Calculated properties

[r2SCAN] Rh3NiZn4 (P4/mmm), Au substituting for Rh (8-fold site), 1 in 12 (remark: doubtful): density of states within about 0.4 eV of the Fermi energy = 0.474 states/eV per atom
[r²SCAN+D3(BJ)] TiS2I2, Hf substituting for Ti in a sheet, 1 in 8: IP = 6.10 eV
[PBEsol] Sn2Ge9Si (P3m1, #156), substitutional Al impurity at the Sn site (Al_Sn) (site 1 of 2), 1/8 substitution (remark: doubtful: the moment doesn't fit the electron count, so bands are partly filled on this k-mesh): net spin magnetization integrated over the cell = 0.524 Bohr magnetons, largest atomic spin magnetic moment = 0.024 Bohr magnetons
[r2SCAN] oP10-CrB4: lattice parameter a = 4.705 Å, lattice constant b = 5.445 Å, c lattice constant = 2.845 Å, calculated density = 4.338 g/cm^3, nearest-neighbor distance averaged over all atoms = 1.787 Å, shortest interatomic contact = 1.724 Å [lab value: a = 4.747, b = 5.48, c = 2.868 Å (single crystal, single-crystal X-ray diffraction, on the paper's own axes), density 4.25 g/cm³ (theoretical density)]
[optB88-vdW] Mn2SCl2 (C2/m): largest atomic spin magnetic moment = 4.265 Bohr magnetons
[PBEsol+DMFT] Ti2MnIr2CoAl2 (P-4m2, #115), substitutional Re impurity at the Mn site (Re_Mn), 1/4 substitution: largest long-lived d-shell local moment in the paramagnetic state = 0.799 Bohr magnetons, instantaneous d-shell moment (maximum over sites) = 2.038 Bohr magnetons
[r2SCAN] InMn2GaO6 (R3), Pb substituting for Ga, 1 in 4: net spin magnetization integrated over the cell = 31 Bohr magnetons, largest atomic spin magnetic moment = 3.804 Bohr magnetons
[HSE06] SrTeO4, (100) slab, thickness ~8 Å, Se replacing the outermost O atoms: calculated Eg = 1.87 eV